Formula	Space group	System	Theory	Mean atomic volume [A^3/atom]	expt.
AuCo4GaS8	F-43m	-	PET-OMat-S (machine-learned potential)	16	-
TaSnS3Se	P3m1, trigonal	-	PBE+D3(BJ)	22	-
LaAl3C3	P6_3/mmc, hexagonal	ε_biax = -2.4% in the (0001) plane	SevenNet-0 (machine-learned potential)	13	-
NbP	P-6m2	-	GGA-PBE	16	-
TaNb2P3	Cm, monoclinic	-	PET-OMat-S (machine-learned potential)	16	-
Hf2Sn2S7Se	Cm	-2% biaxial strain in the (001) plane	GGA-PBEsol	22	-
Pt2AgCu3	Pm, monoclinic	-	EAM (force field)	14	-
LaScSi2O7	C2, monoclinic	-	SevenNet-l3i5 (machine-learned potential)	13	-
Ca3Cu2O4Cl2	I4/mmm, tetragonal	-	GGA-PBE	15	-
Zr3Ti3In2C2	P4mm, tetragonal	-	DFT-LDA	16	-
TiAg	P-6m2, hexagonal	under an applied pressure of 7.5 GPa	GGA-PBEsol	16	TiAg (P4/mmm) at ambient pressure: volume 17.17 Å³/atom (diffraction)
Ta3Co5C2	P4/mbm, tetragonal	-	GGA-PBE	11	-